Ni2AsI in R3m; GGA-PBEsol; density 6.524 g/cm³; mean distance to the nearest neighbour 2.298 Å; lattice constant a 3.855 Å; lattice constant c 18.94 Å; mean distance from the Ni site to its first shell of neighbours 2.282 Å
perovskite TlMnF3; GGA-PBEsol; density 7.052 g/cm³; mean distance to the nearest neighbour 2.278 Å; lattice constant a 4.207 Å; mean distance from the Tl site to its 12 nearest neighbours 2.975 Å; vs measured: density = 6.79 g/cm³ (cubic perovskite), a = 4.238 Å (cubic perovskite, 60 K)
LiAgCl2 in #31; GGA-PBE; density 3.192 g/cm³; mean distance to the nearest neighbour 2.437 Å; lattice constant a 4.074 Å; lattice constant b 7.202 Å; lattice constant c 6.584 Å; mean distance from the Cl site to its first shell of neighbours 2.412 Å
AuNi3In2 in P-6m2; GGA-PBEsol; density 11.07 g/cm³; mean distance to the nearest neighbour 2.542 Å; lattice constant a 4.404 Å; lattice constant c 5.382 Å; mean distance from the Ni site to its first shell of neighbours 2.818 Å
L11 NiCu in R-3m; GGA-PBEsol; density 9.418 g/cm³; mean distance to the nearest neighbour 2.474 Å; lattice constant a 2.474 Å; lattice constant c 12.20 Å; mean distance from the Ni site to its 12 nearest neighbours 2.479 Å
L12 PtFe3 in #221; GGA-PBE; density 11.55 g/cm³; mean distance to the nearest neighbour 2.642 Å; lattice constant a 3.736 Å; mean distance from the Fe site to its 12 nearest neighbours 2.642 Å; vs measured: a = 3.727 Å
RbCdBr3 in #194; r²SCAN; density 4.290 g/cm³; mean distance to the nearest neighbour 2.990 Å; lattice constant a 7.619 Å; lattice constant c 6.740 Å; shortest distance from Cd to another atom 2.785 Å; vs measured: RbCdBr3 (NH4CdCl3 type, Pnma): density = 4.68 g/cm³
Bi2Sb2Se3STe2 in #8; PBE+D3(BJ); density 6.945 g/cm³; mean distance to the nearest neighbour 2.843 Å; lattice constant a 14.35 Å; lattice constant b 8.289 Å; lattice constant c 10.67 Å; β of the conventional cell 116.7 °